Formula & Symmetry & Case & Method & Remark & Result & measured \\
\hline
VWSe$_4$ & - & atomically thin sheet, on the lattice of MoWSe4 & DFT-PBE & - & calculated VBM–CBM gap 0.00 eV & - \\
SrAl$_2$TiO$_6$ & P4/mmm, tetragonal & - & HSE06+D3(BJ)-ATM & - & calculated minimum direct band gap 1.741 eV & - \\
In$_4$Ga$_2$P$_3$As$_3$ & Cm, monoclinic & -1.5% biaxial strain in the (001) plane & DFT-PBEsol & doubtful: the gap is so narrow that the bands may be inverted & harmonic mean of the directional hole effective masses 0.064 mₑ & - \\
PdIr2Si3 & P4mm & - & SevenNet-l3i5 (machine-learned potential) & doubtful: it relaxed to a cell whose proportions differ from the given one's by over 8% & min. optical phonon freq. at Γ (imag. as negative) 38.39 1/cm & - \\
Hf$_2$ZrTiN$_4$ & Cm, monoclinic & - & DFT-PBEsol & - & a-axis lattice constant 10.41 Å; b 3.145 Å; length of lattice vector c 5.462 Å; calculated density 10.42 g/cm^3; average nearest-neighbor distance 2.197 Å; conventional unit-cell parameter β 100.0 deg & - \\
Pb$_2$CoCdO$_4$ & P4/mmm, tetragonal & - & rVV10 & - & net spin moment 0.15 Bohr magnetons per atom & - \\
MoTe2 & - & sheet, +1.6% uniaxial strain in its plane, at right angles to a shortest lattice vector & DFT (LDA) & without LO-TO splitting & maximum zone-center phonon frequency (no LO-TO splitting) 294 1/cm & - \\
delafossite CuYO$_2$ & R$\bar{3}$m, rhombohedral & - & GLLB-SC & - & electron band mass 0.76 mₑ & - \\
CaF2-type PtGa$_2$ & - & - & MACE-MPA-0 (machine-learned potential) & - & volume 18.1 Å3/atom & volume 17.21 Å³/atom (diffraction) \\
W2NbVS8 & Pmm2 & - & PBE+D3(BJ) & - & calculated density 6.081 g/cm^3; average nearest-neighbor distance 2.389 Å; a-axis lattice constant 3.190 Å; b 11.88 Å; length of lattice vector c 5.534 Å; mean distance d$_{avg}$ of the 6 nearest atoms from the Nb site 2.441 Å & - \\
4H-tin(IV) selenide & P6$_3$mc, hexagonal & - & HSEsol & - & calculated minimum direct band gap 1.087 eV & SnSe2 (P-3m1): smallest direct gap 1.62 eV (optical measurement) \\
La$_3$Ge$_2$N$_3$O$_4$ & Immm, orthorhombic & on the lattice of La3Ti2N3O4 & DFT-PBE & - & average nearest-neighbor distance 2.156 Å; mean distance d$_{avg}$ of the 5 nearest atoms from the Ge site 1.966 Å & - \\
barium germanate (BaGeO$_3$) & P6$_3$mc, hexagonal & - & rigid-ion Morse (force field) & doubtful & min. optical phonon freq. at Γ (imag. as negative) 43.25 1/cm & - \\
ScGaN$_2$ & C2/m, monoclinic & - & PET-OMAD-S (machine-learned potential) & - & volume 10.3 Å3/atom & - \\
CoNi4Si10 & R-3m & at 9 GPa & SevenNet-l3i5 (machine-learned potential) & - & volume 12.6 Å3/atom & - \\
TiMoS$_5$ & Pmn2$_1$, orthorhombic & at 3 GPa & DFT-PBE & - & density of electronic states g(E) within roughly 0.4 eV on either side of the Fermi level 0.582 states/eV per atom & - \\
cubic lutetium dihydride & - & - & CHGNet 0.3.0 (machine-learned potential) & - & min. optical phonon freq. at Γ (imag. as negative) 509.6 1/cm & - \\
TlGaSeTe & P4mm & - & DFT-PBEsol & - & calculated density 7.934 g/cm^3; average nearest-neighbor distance 3.048 Å; a-axis lattice constant 3.410 Å; length of lattice vector c 8.653 Å; mean distance d$_{avg}$ of the 13 nearest atoms from the Tl site 3.461 Å & - \\
Rb$_2$KAsF$_6$ & Fm$\bar{3}$m, cubic & - & DFT-r2SCAN & - & a-axis lattice constant 9.075 Å; calculated density 3.546 g/cm^3; average nearest-neighbor distance 2.325 Å; distance from fluorine to the closest atom in its first coordination shell 2.047 Å; maximum distance from F to its first-shell neighbors 2.047 Å & - \\
CuPt-ordered InGaP$_2$ & R3m, rhombohedral & - & PET-OMat-S+D3(BJ) (machine-learned potential) & without LO-TO splitting & maximum zone-center phonon frequency (no LO-TO splitting) 354 1/cm & InGaP2 (alloy, F-43m): highest zone-centre phonon 372 cm⁻¹ (infrared transmission) \\
SrNiOTe & Cmcm & - & HSEsol & - & calculated VBM–CBM gap 0.00 eV & - \\
PtCu2Al3 & P4/mmm & +1.12% shear strain between [001] and [100] & DFT-PBE & - & density of electronic states g(E) within roughly 0.2 eV on either side of the Fermi level 0.260 states/eV per atom & - \\
Fe$_2$InO$_4$ & R$\bar{3}$m, rhombohedral & +3% biaxial strain in the (0001) plane & vdW-DF-C09 & - & net spin moment 1.28 Bohr magnetons per atom & - \\
Hf1 Nb1 O6 Pb2 & P4/mmm & -2% [100] uniaxial strain & SevenNet-0 (machine-learned potential) & - & volume 14.0 Å3/atom & - \\
TiMoS$_4$ & P$\bar{6}$m2, hexagonal & - & PBE+D3(BJ) & - & formation energy -1.12 eV/atom & - \\
KMgSb & P4/nmm, tetragonal & -1% biaxial strain in the (001) plane & DFT (LDA) & - & volume 29.3 Å3/atom & unstrained KMgSb (P4/nmm): volume 31.65 Å³/atom (diffraction) \\
PtCo2NiSi8 & C2/m & - & LAK & - & density of electronic states g(E) within roughly 0.4 eV on either side of the Fermi level 0.180 states/eV per atom & - \\
lithium gallium oxide (LiGaO$_2$) & Pna2$_1$, orthorhombic & - & SevenNet-0+D3(BJ) (machine-learned potential) & - & volume 10.9 Å3/atom & volume 10.75 Å³/atom (diffraction) \\
In$_2$CoF$_4$ & I4/mmm, tetragonal & - & DFT-r2SCAN & doubtful & calculated VBM–CBM gap 0.75 eV & - \\
KIn2Ga & F-43m & - & DFT-PBEsol & - & volume 25.7 Å3/atom & - \\
Sc2LuAlO6 & R3 & - & DFT (LDA) & - & volume 10.8 Å3/atom & - \\
YScSi$_2$O$_7$ & C2, monoclinic & - & DFT-PBE & - & a-axis lattice constant 6.750 Å; b 8.776 Å; length of lattice vector c 4.735 Å; calculated density 3.654 g/cm^3; average nearest-neighbor distance 1.741 Å; conventional unit-cell parameter β 101.9 deg & - \\